At the optB88-vdW level, Ge2 Se1 Te1 (Pmc2_1) shows a calculated band gap of 0.6 eV.
At the PBE+D2 level, an isolated sheet of C (R-3m) (5-layer slab) shows a calculated band gap of 0.0 eV. Measurements on C (graphene, P6/mmm) find a band gap of 0.26 eV (monolayer, film, epitaxial graphene on SiC, substrate-induced gap).
According to HSE06@PBE, a (010)-oriented surface of Ge3 S1 Se1 Te1 (Cm) (film thickness 7.9 Å) has a calculated band gap of 1.2 eV.
At the HSE06@PBE level, a (010)-oriented surface of Hf1 O4 Zr1 (Pc) (film thickness 10.1 Å) shows a calculated band gap of 5.3 eV.
At the LDA level, an isolated sheet of Se3 Te1 Ti1 Zr1 (Pm) (5-layer slab) shows a calculated band gap of 0.0 eV.
At the r2SCAN level, a (010)-oriented surface of C3 Si5 (Cm) (film thickness 4.8 Å) shows a calculated band gap of 0.0 eV.
At the PBEsol+D3(BJ) level, BiSbSeTe2 (P2/m) shows a calculated band gap of 0.2 eV.
At the HSE03 level, Ba4 Cd3 O4 Se4 Zn1 (Pm) shows a calculated band gap of 1.3 eV.
At the LDA (VWN) level, TiNbCN (P4/mmm) shows a calculated band gap of 0.0 eV.
According to HSE06@PBE, the (010) surface of SnGeSi4 (Imm2) (8.0 Å film, hydrogen-capped) has a calculated band gap of 1.5 eV.
According to HSE06@PBE, a (11-20)-oriented surface of Ca2 S3 Se1 Zn2 (P3m1) (film thickness 4.2 Å) has a calculated band gap of 3.7 eV.
At the PBEsol level, Ge1 O4 Si1 (Cmmm) shows a calculated band gap of 3.0 eV.
At the HSE06 level, a (001)-oriented surface of Ge-I (4.3 Å thick hydrogen-passivated film) shows a calculated band gap of 2.9 eV.
According to HSE06, the (100) surface of Ca4P2O (I4/mmm) (11.1 Å film) has a calculated band gap of 0.7 eV.
According to r2SCAN, a (11-20)-oriented surface of Fe1 Ni1 (R-3m) (film thickness 3.8 Å) has a calculated band gap of 0.0 eV.
At the PBE+D3(BJ) level, an isolated sheet of skippenite (Bi2Se2Te) (R-3m) (2-layer slab) shows a calculated band gap of 0.7 eV. In experiments on bulk Bi2Se2Te (alloy, R-3m), the band gap is 0.25 eV (ARPES at 10-80 K).
At the HSE06@PBE level, a (110) film of CdTe (about 14 Å thick, with S for the outermost Te) shows a calculated band gap of 1.5 eV.
At the HSE06@PBE level, a (100)-oriented surface of ferroelectric orthorhombic ZrO2 (film thickness 7.9 Å) shows a calculated band gap of 5.5 eV. In experiments on ZrO2 (phase not stated), the band gap is 5.8 eV (gate oxide).
At the PBEsol level, a (100)-oriented surface of S2 Se5 Sn7 (C2/m) (film thickness 8.4 Å) shows a calculated band gap of 0.0 eV.
According to GW (G0W0@PBE), Ga2 In1 O6 Sc1 (R3) has a calculated band gap of 4.3 eV.
At the HSE06@PBE level, Al1 Ga1 N2 (Pmn2_1) shows a calculated band gap of 4.0 eV.
According to HSE06@PBE, the (11-20) surface of SnGeSeTe (R3m) (6.4 Å film) has a calculated band gap of 0.9 eV.
At the PBE0@PBE level, Cd3 Ga2 O8 Sn1 (Cm) shows a calculated band gap of 2.5 eV.
At the HSE06@PBE level, Ge1 O8 Si2 Sn1 (P1) shows a calculated band gap of 5.0 eV.